* SrCaIrPtSn4 in Amm2: DFT-HSE06 volume 23.4 Å3/atom
* Zr2FeAu in Pmc21: PET-OMat-S (machine-learned potential) volume 18.6 Å3/atom
* Fe5Ir in Cmmm: DFT-PBEsol volume 11.8 Å3/atom
* Pb2ScTaO6 in Pmm2: SCAN+rVV10 volume 13.6 Å3/atom
* HfCl2 in Fmm2: r2SCAN+rVV10 volume 20.8 Å3/atom
* YRu2Cd3 in P6/mmm, at p = 15 GPa: SG4 volume 17.7 Å3/atom
* CaAs in P-62m, +0.5% strain applied along the [0001] axis: DFT-r2SCAN volume 26.6 Å3/atom [experimental value: unstrained CaAs (P-62m): volume = 26.39 Å³/atom (diffraction)]
* wurtzite InN in P63mc, +2.25% biaxial strain in the (0001) plane: WC volume 15.8 Å3/atom [experimental value: unstrained InN (P63mc): volume = 15.39 Å³/atom (diffraction)]
* C5H11NO5 in Cc: CHGNet 0.3.0+D3(BJ) (machine-learned potential) volume 7.9 Å3/atom [experimental value: volume = 8.36 Å³/atom (122 K, diffraction)]
* LuScGe2O7 in C2: DFT-PBEsol volume 12.9 Å3/atom
* ZrIr3Ga2 in P4/mmm, at p = 5 GPa: DFT-PBEsol volume 14.6 Å3/atom
* Sr3Ga2As4 in C2/c, -1.6% biaxial strain in the (100) plane: PET-OMAD-S+D3(BJ) (machine-learned potential) volume 24.6 Å3/atom
* W2Mo2CrN5 in P3m1, at p = 5 GPa: DFT-PBEsol volume 9.5 Å3/atom
* Cd2Sn5S7 in R3m: DFT-r2SCAN volume 31.5 Å3/atom
* SrAg6Sn2 in P4/mmm: DFT-PBEsol volume 21.3 Å3/atom
* Ti2TaNb5 in P42/mmc: DFT-PBEsol volume 17.2 Å3/atom